{"formula": "fluorite-type Al2Cu", "case": "relaxed from Fm-3m", "xc": "DFT-PBEsol", "density of states within about 0.2 eV of the Fermi level [states/eV per atom]": 0.280, "mean Fermi velocity [10⁵ m/s]": 11.39}
{"formula": "ScInBN3", "sg": "P-3m1, #164", "xc": "DFT-r2SCAN", "remark": "doubtful", "mean distance to the nearest neighbour [Å]": 1.741}
{"formula": "CdS", "sg": "F-43m", "case": "on the lattice of CdSe", "xc": "DFT-PBE", "mean distance to the nearest neighbour [Å]": 2.686, "mean distance from the S site to its 4 nearest neighbours [Å]": 2.686}
{"formula": "ordered ReSe0.5Te1.5", "sg": "P3m1, #156", "xc": "DFT-PBE", "density of states within about 0.2 eV of the Fermi level [states/eV per atom]": 0.741, "spin polarisation near the Fermi level [%]": 33.01}
{"formula": "VNbO4", "sg": "Cmmm, #65", "xc": "DFT-r2SCAN", "remark": "doubtful: it includes the strain energy of another functional's geometry", "energy of formation [eV per atom]": -2.81}
{"formula": "In2GaN3", "sg": "P-3m1, #164", "xc": "GFN1-xTB (tight binding)", "remark": "without LO-TO splitting", "top optical phonon [cm⁻¹]": 354}
{"formula": "ordered GeS0.5Te0.5", "sg": "Cm, #8", "xc": "DFT-PBE", "volume [Å³ per atom]": 24.8}
{"formula": "Ag3Sb", "sg": "Pmmn, #59", "xc": "AM05", "density of states within about 0.2 eV of the Fermi level [states/eV per atom]": 0.229}
{"formula": "Si3GeO8", "sg": "R-3", "xc": "DFT-PBEsol", "lattice constant a [Å]": 6.467, "lattice constant c [Å]": 7.642, "density [g/cm³]": 5.127, "mean distance to the nearest neighbour [Å]": 1.811, "shortest distance from Si to its first shell of neighbours [Å]": 1.784, "longest distance from Si to its first shell of neighbours [Å]": 1.867}
{"formula": "SiO2", "sg": "P6222", "case": "+1.5% uniaxial strain along [1-100]", "xc": "DFT-PBEsol", "calculated smallest direct gap [eV]": 5.731, "measured": "unstrained SiO2 (P42/mnm): optical gap 8.75 eV (single crystal, 290 K, optical absorption threshold)"}
{"formula": "Mg2Cd2S3Se", "sg": "Cmmm, #65", "xc": "DFT-PBE", "bulk modulus [GPa]": 71}
{"formula": "Hg2ZnTe3", "sg": "Imm2, #44", "xc": "DFT-r2SCAN", "energy of formation [eV per atom]": -0.31}
{"formula": "ordered Ge0.625Si0.375", "sg": "Cm, #8", "case": "-4.5% equibiaxial strain in (001), other strain components zero", "xc": "DFT-PBE", "energy relative to the unstrained cell [meV/atom]": 56.77, "mean in-plane stress, positive in tension [GPa]": -9.822}
{"formula": "Li6PBi", "sg": "P-6m2, #187", "case": "under biaxial strain of -0.75% in the (0001) plane", "xc": "PBE0", "calculated band gap [eV]": 1.27}
{"formula": "B2SbP", "sg": "P-4m2, #115", "xc": "DFT-PBE", "shear modulus (Hill average) [GPa]": 112.5, "Young's modulus (Hill average) [GPa]": 258.3, "elastic constant C11 [GPa]": 287.7, "elastic constant C12 [GPa]": 16.07, "elastic constant C13 [GPa]": 60.64}
{"formula": "ordered Sn0.3Si0.7", "sg": "R3m, #160", "xc": "GFN1-xTB (tight binding)", "bulk modulus [GPa]": 65}